DFT results

[r²SCAN] SrMg4 [I4/m, No. 87]: lattice constant a = 7.226 Å, lattice constant c = 5.377 Å, density = 2.186 g/cm³, mean distance to the nearest neighbour = 3.000 Å
[GGA-PBEsol] RbTaS3 [Amm2, No. 38]: lattice constant a = 4.760 Å, lattice constant b = 6.897 Å, lattice constant c = 7.007 Å, density = 5.235 g/cm³, mean distance to the nearest neighbour = 2.520 Å, mean distance from Ta to its 4 nearest neighbours = 2.345 Å
[r²SCAN] Sc4As3S [Cmmm, No. 65]: lattice constant a = 7.659 Å, lattice constant b = 10.82 Å, lattice constant c = 3.828 Å, density = 4.571 g/cm³, mean distance to the nearest neighbour = 2.704 Å, mean distance from Sc to its 6 nearest neighbours = 2.707 Å
[r²SCAN] Pd5Sn [C2/m, No. 12], ε_biax = +3% in the (010) plane: lattice constant a = 8.948 Å, lattice constant b = 3.864 Å, lattice constant c = 5.740 Å, density = 11.37 g/cm³, mean distance to the nearest neighbour = 2.767 Å, shortest distance from Pd to its first shell of neighbours = 2.751 Å
[r²SCAN] BeHg4Se5 [I-4, No. 82]: lattice constant a = 9.395 Å, lattice constant c = 5.987 Å, density = 7.581 g/cm³, mean distance to the nearest neighbour = 2.458 Å
[r²SCAN] In2Al2N3As [Cmm2], at 3 GPa: lattice constant a = 6.785 Å, lattice constant b = 7.134 Å, lattice constant c = 4.980 Å, density = 5.518 g/cm³, mean distance to the nearest neighbour = 2.043 Å, shortest distance from N to its first shell of neighbours = 1.904 Å
[r²SCAN] Hf4RhIn [P4/mmm, No. 123], ε_biax = -2.4% in the (001) plane: lattice constant a = 3.174 Å, lattice constant c = 12.06 Å, density = 12.73 g/cm³, mean distance to the nearest neighbour = 2.959 Å, shortest distance from Hf to its first shell of neighbours = 2.809 Å, longest distance from Hf to its first shell of neighbours = 3.379 Å
[r²SCAN] Hg5Se4Te [R3m, No. 160]: lattice constant a = 4.428 Å, lattice constant c = 54.25 Å, density = 7.822 g/cm³, mean distance to the nearest neighbour = 2.689 Å
[GGA-PBEsol] RbYS2 [R-3m, No. 166], external pressure of 1 GPa: lattice constant a = 3.991 Å, lattice constant c = 22.52 Å, density = 3.824 g/cm³, mean distance to the nearest neighbour = 2.860 Å, shortest distance from S to its first shell of neighbours = 2.731 Å, longest distance from S to its first shell of neighbours = 2.731 Å [lab value: RbYS2 (R-3m) at ambient pressure: a = 4.044 Å (X-ray diffraction)]
[r²SCAN] FeCo2PtB2 [Fmm2, No. 42]: lattice constant a = 4.491 Å, lattice constant b = 7.247 Å, lattice constant c = 7.248 Å, density = 10.99 g/cm³, mean distance to the nearest neighbour = 2.191 Å, mean distance from Pt to its 15 nearest neighbours = 2.569 Å
[r²SCAN] Ca2ZnNi2 [C2/m]: lattice constant a = 6.658 Å, lattice constant b = 8.742 Å, lattice constant c = 4.123 Å, density = 4.618 g/cm³, mean distance to the nearest neighbour = 2.663 Å, mean distance from Ni to its 10 nearest neighbours = 2.801 Å
[r²SCAN] Ca2AlGaTa2O10 [C2, No. 5]: lattice constant a = 6.740 Å, lattice constant b = 8.999 Å, lattice constant c = 7.395 Å, density = 5.677 g/cm³, mean distance to the nearest neighbour = 1.901 Å, β of the conventional cell = 114.3 °
[r²SCAN] AlSiP [P3m1, No. 156], ε_biax = -1.5% in the (0001) plane: lattice constant a = 3.802 Å, lattice constant c = 9.586 Å, density = 2.381 g/cm³, mean distance to the nearest neighbour = 2.325 Å, shortest distance from Si to its first shell of neighbours = 2.284 Å, longest distance from Si to its first shell of neighbours = 2.474 Å
[r²SCAN] 8H-SiC [P63mc]: lattice constant a = 3.079 Å, lattice constant c = 20.14 Å, density = 3.222 g/cm³, mean distance to the nearest neighbour = 1.885 Å, shortest distance from Si to its first shell of neighbours = 1.885 Å, longest distance from Si to its first shell of neighbours = 1.893 Å [lab value: a = 3.079, c = 20.147 Å (8H); SiC (4H, P63mc): density = 3.21 g/cm³]
[r²SCAN] NaO3 [Imm2, No. 44]: lattice constant a = 3.067 Å, lattice constant b = 5.431 Å, lattice constant c = 5.916 Å, density = 2.392 g/cm³, mean distance to the nearest neighbour = 1.599 Å [lab value: a = 3.507 Å (powder X-ray diffraction, on the paper's own axes)]
[r2SCAN+rVV10] SnSe2 [R-3m, No. 166]: lattice constant a = 3.825 Å, lattice constant c = 19.03 Å, density = 5.716 g/cm³, mean distance to the nearest neighbour = 2.711 Å, mean distance from Se to its 3 nearest neighbours = 2.711 Å [lab value: SnSe2 (trigonal, P-3m1): density = 6.01 g/cm³]
[r²SCAN] TaAl3 [P4/mmm]: lattice constant a = 2.782 Å, lattice constant c = 8.479 Å, density = 6.628 g/cm³, mean distance to the nearest neighbour = 2.782 Å [lab value: TaAl3 (I4/mmm): density = 7.02 g/cm³ (298 K)]
[r2SCAN+D3(BJ)] Pt5Se6Te4 [P3m1], at 0.5 GPa: lattice constant a = 3.873 Å, lattice constant c = 25.21 Å, density = 9.935 g/cm³, mean distance to the nearest neighbour = 2.584 Å, shortest distance from Se to its first shell of neighbours = 2.550 Å, longest distance from Se to its first shell of neighbours = 2.573 Å
[r²SCAN] CaMgSn [P4/nmm]: lattice constant a = 4.625 Å, lattice constant c = 7.705 Å, density = 3.689 g/cm³, mean distance to the nearest neighbour = 3.053 Å
[r²SCAN] PbSe2 [I4/mcm, No. 140]: lattice constant a = 6.477 Å, lattice constant c = 7.805 Å, density = 7.408 g/cm³, mean distance to the nearest neighbour = 2.653 Å, shortest distance from Pb to its first shell of neighbours = 3.204 Å, longest distance from Pb to its first shell of neighbours = 3.204 Å [lab value: a = 6.427, c = 7.703 Å (powder X-ray diffraction)]
[r²SCAN] rutile SnO2 [P4_2/mnm, No. 136], ε_biax = -1% in the (110) plane: lattice constant a = 4.752 Å, lattice constant c = 3.176 Å, density = 6.981 g/cm³, mean distance to the nearest neighbour = 2.049 Å, shortest distance from Sn to its first shell of neighbours = 2.039 Å, longest distance from Sn to its first shell of neighbours = 2.065 Å [lab value: unstrained SnO2 (P42/mnm): density = 7 g/cm³ (288 to 298 K); unstrained SnO2 (tetragonal, P42/mnm): a = 4.761, c = 3.201 Å (polycrystal, minority phase in sintered SnTe pellet, powder XRD Rietveld)]
[r2SCAN+D3(BJ)] InGaS3 [Cmc21], -3% uniaxial strain along [100]: lattice constant a = 3.649 Å, lattice constant b = 19.48 Å, lattice constant c = 6.191 Å, density = 4.237 g/cm³, mean distance to the nearest neighbour = 2.320 Å, shortest distance from S to its first shell of neighbours = 2.230 Å [lab value: InGaS3 (Cmc21): a = 3.811, b = 19.06, c = 6.194 Å (on the paper's own axes)]
[r²SCAN] GaAlPAs [R3m, No. 160], uniaxial strain ε = -3% along [0001]: lattice constant a = 3.960 Å, lattice constant c = 18.70 Å, density = 3.975 g/cm³, mean distance to the nearest neighbour = 2.367 Å, shortest distance from As to its first shell of neighbours = 2.416 Å, longest distance from As to its first shell of neighbours = 2.417 Å
[r²SCAN] RhGeO4 [Cmmm, No. 65], uniaxial strain ε = -1% along [010]: lattice constant a = 6.310 Å, lattice constant b = 6.262 Å, lattice constant c = 2.987 Å, density = 6.741 g/cm³, mean distance to the nearest neighbour = 1.900 Å, shortest distance from Rh to its first shell of neighbours = 1.958 Å